DFT results

Lu6Al2O [Fm-3m] / r2SCAN / volume per atom: 22.1 Å^3/atom
Ga₅Al₃Ca₂ [#38], +3% biaxial strain in the (010) plane / r2SCAN / volume per atom: 21.2 Å^3/atom
HfSn4S4Se6 [P3m1], -1% biaxial strain in the (0001) plane / r2SCAN+D3(BJ) / volume per atom: 24.4 Å^3/atom
B2 FeCo, +3% biaxial strain in the (110) plane / r2SCAN / volume per atom: 11.9 Å^3/atom [observed: unstrained FeCo (Pm-3m): volume = 11.66 Å³/atom (diffraction)]